Computed values

According to DFT-HSE06, Mn₆Zr₂B in Fm3̄m (spins parallel) has a calculated energy gap of 0.0 eV.
At the SCAN level, TiC in P63/mmc shows a volume of 11 Å3/atom. In experiments on TiC (Fm-3m), the volume is 10.13 Å³/atom (diffraction).
According to AM05, Co₂Ru₅ in C2/m (spins 120° spiral) has a DOS near EF (about ±0.4 eV) of 1.383 states/eV per atom, a highest spin moment of any atom of 0.786 μ_B and a relative energy vs. the run started with all spins parallel of 101.1 meV per Co atom.
According to DFT-r2SCAN, HgSn₄SeTe₄ in I4mm has a volume of 31 Å3/atom.